{"formula": "Ta2FeSi2", "sg": "P4/mbm", "xc": "PET-OMat-S (machine-learned potential)", "volume [Å³ per atom]": 14.3}
{"formula": "Sn5Ge6C", "sg": "#6", "xc": "DFT-r2SCAN", "volume [Å³ per atom]": 25.4}
{"formula": "V4ZnC2As", "sg": "P-6m2", "xc": "DFT-r2SCAN", "volume [Å³ per atom]": 11.8}
{"formula": "Sn3PbTe4", "sg": "#221", "xc": "DFT-r2SCAN", "volume [Å³ per atom]": 33.0}
{"formula": "CsRb2CdF5", "sg": "#71", "xc": "DFT-PBEsol", "volume [Å³ per atom]": 20.7}
{"formula": "V2CAs2", "sg": "#166", "case": "(0001)-plane biaxial strain: -1.5%", "xc": "r²SCAN+D3(BJ)", "volume [Å³ per atom]": 14.3}
{"formula": "LaScAl2O6", "sg": "#44", "case": "(001)-plane biaxial strain: -1.6%", "xc": "DFT-r2SCAN", "volume [Å³ per atom]": 10.0}
{"formula": "K2LiSb", "sg": "#63", "xc": "WC", "volume [Å³ per atom]": 35.0}
{"formula": "W3CrMn8", "sg": "#156", "xc": "DFT-PBEsol", "volume [Å³ per atom]": 11.7}
{"formula": "Co2PdGeSi2", "sg": "P4/mmm", "xc": "DFT-PBEsol", "volume [Å³ per atom]": 12.1}
{"formula": "MgIrRuCoC", "sg": "#47", "xc": "OFR2", "volume [Å³ per atom]": 12.2}
{"formula": "MgAu2Ga", "sg": "#225", "case": "(001)-plane biaxial strain: +0.8%", "xc": "PET-MAD-S 1.6 (machine-learned potential)", "volume [Å³ per atom]": 17.0, "expt.": "unstrained MgAu2Ga (P63/mmc): volume 17.91 Å³/atom (297 K, diffraction)"}